Simulation summary

monoclinic TeO3 (space group No. 15) by r2SCAN -> V/N 13.8 Å³/atom; vs observed: TeO3 (R-3c): volume 11.35 Å³/atom (diffraction)
triclinic NbAsS5 (space group No. 1) by r²SCAN+rVV10 -> crystallographic density D_x 3.49 g/cc, energy relative to competing phases 47 meV atom⁻¹, cohesive energy 4.17 eV/atom
ScAg2Sn (space group Fm-3m) by r2SCAN -> V/N 19.4 Å³/atom
tetragonal TaMnBaO5 (space group No. 123) by r²SCAN+U -> net magnetization 0.00 μ_B/atom
tetragonal Be13Si3B6C2 (104) surface (space group No. 115) by r2SCAN (remark: may be polar) -> E_surf 1.40 J/m2
tetragonal CuNi2Mo (space group No. 139) by r2SCAN -> calculated energy gap 0.00 eV
Fe2In3GaO9 (space group Cmcm) by r²SCAN+U+rVV10 -> net magnetization 0.00 μ_B/atom
tetragonal LiBrF4 (001) surface (space group No. 129) by r2SCAN -> E_vac − E_VBM 7.97 eV
orthorhombic CrV3Zr4As4 (space group No. 47) by r2SCAN -> modulus of rigidity 76 GPa, Young modulus 193 GPa
monoclinic Mo6AgTe6 (space group No. 12) by r²SCAN+DMFT at 600 K with a fixed double counting, paramagnetic -> DMFT bandgap E_g in the PM phase 0.0 eV, DMFT mass enhancement 1/Z 1.04, electronic specific heat coefficient γ per formula unit from dynamical mean-field theory 9.0 mJ/(mol K²), largest equal-time local moment ⟨m_z²⟩^(1/2) from dynamical mean-field theory (DMFT) 1.72 μB, largest long-time local moment (z component, paramagnetic DMFT) 0.10 μB
triclinic ZrNi2O4 (space group No. 1) by r²SCAN+U -> net magnetization 0.19 μ_B/atom
calcite-type BaCO3 (10-14) surface by r2SCAN -> E_surf 0.20 J/m2
trigonal SnNi9 (space group No. 164) by r2SCAN (remark: the magnetic order is undecided) -> net magnetization 0.00 μ_B/atom
orthorhombic K2Hg2O4 (space group No. 65) by DD-r²SCANH with spin-orbit coupling -> DD-r2SCANH minimum direct gap minus fundamental gap 0.00 eV
tetragonal V8Ti (space group No. 139) by r2SCAN -> B_0 134 GPa
hexagonal Sc4B3Bi (space group No. 187) by r2SCAN -> ΔH_f -0.70 eV/atom
trigonal TiGaN2 (space group No. 156) by r2SCAN -> crystallographic density D_x 5.56 g/cc, energy relative to competing phases 385 meV atom⁻¹, cohesive energy 5.19 eV/atom, N(E_F) 0.23 per eV per atom
tetragonal InCd2LiTe4 (102) surface (space group No. 82) by r2SCAN -> E_surf 0.31 J/m2
tetragonal CrI2 (space group No. 141) by r²SCAN+rVV10 -> largest atomic magnetic moment 3.69 μB, saturation magnetization 0.00 T, energy by which FM order is favored over the best competing order -10 meV per magnetic atom; vs observed: CrI2 (Cmc21): ordered moment 2.95 μB (for Cr, 8 K, time-of-flight neutron powder diffraction)
orthorhombic IrGdO3 (space group No. 74) by r2SCAN -> crystallographic density D_x 9.99 g/cc, energy relative to competing phases 162 meV atom⁻¹, cohesive energy 6.08 eV/atom, N(E_F) 0.25 per eV per atom
chalcopyrite ZnGeAs2 by HSEsol -> V/N 22.1 Å³/atom; vs observed: volume 22.40 Å³/atom (diffraction)
Ge (space group P43212) by r2SCAN -> V/N 20.9 Å³/atom; vs observed: volume 20.45 Å³/atom (diffraction)
monoclinic GaBi3Se6 (space group No. 11) by r²SCAN+rVV10 -> ΔH_f -0.48 eV/atom
monoclinic Pd2CoSr2Si (20-1) surface (space group No. 12) by r2SCAN -> E_surf 0.49 J/m2